DFT results

With r²SCANh, we obtain for CsBi4Te6 (C2/m) (on the r2SCAN+rVV10 structure) a calculated E<sub>g</sub> of 0.86 eV. Experimentally, it has a band gap of 0.1 eV (powder, 295 K, infrared diffuse reflectance).
With r²SCANh, we obtain for YK<sub>3</sub>F<sub>6</sub> (P2<sub>1</sub>/c, No. 14) a calculated E<sub>g</sub> of 8.43 eV.
Calculations on Fe<sub>4</sub>O<sub>5</sub> (Cmcm, No. 63) with rev-vdW-DF2 yield a calculated E<sub>g</sub> of 0.00 eV.
Calculations on cubic TaKO<sub>3</sub> (on the r2SCAN structure) with HSE06 yield a calculated E<sub>g</sub> of 3.58 eV. Experimentally, TaKO3 (Pm-3m) has a band gap of 3.6 eV (powder, diffuse reflectance absorption spectroscopy).
With HSE06, we obtain for hübnerite (WMnO4) (cell and ions relaxed in r2SCAN+U) a calculated E<sub>g</sub> of 3.36 eV.
Calculations on Ru2Ge3 (P-4c2) (on the r2SCAN structure) with HSE06 yield a calculated E<sub>g</sub> of 0.83 eV. Measurements on it find a band gap of 0.34 eV (high-temperature, thermal gap).
Calculations on thenardite-type Cd<sub>2</sub>SiO<sub>4</sub> with rVV10 yield a calculated E<sub>g</sub> of 1.34 eV.
With r²SCAN+rVV10, we obtain for Bi<sub>3</sub>CsSe<sub>5</sub> (Pnma, No. 62) a calculated E<sub>g</sub> of 1.25 eV.
Calculations on rocksalt YbTe with r²SCAN0 yield a calculated E<sub>g</sub> of 2.16 eV. When it is measured, the band gap is 2.0 eV.
With r²SCAN0, we obtain for tetragonal Pb<sub>2</sub>CsBr<sub>5</sub> (on the r2SCAN+rVV10 structure) a calculated E<sub>g</sub> of 4.83 eV. Measurements on Pb2CsBr5 (I4/mcm) find an optical gap of 3.54 eV (tetragonal layered, powder, solid-state electronic absorption).
With PBE, we obtain for FeSiO<sub>3</sub> orthopyroxene a calculated E<sub>g</sub> of 0.50 eV.
Calculations on Ca12Al14O33 (I-4) with revPBE+D3 yield a calculated E<sub>g</sub> of 2.22 eV. Experimentally, Ca12Al14O33 (I-43d) has a band gap of 7.0 eV (stoichiometric insulating C12A7, approximate).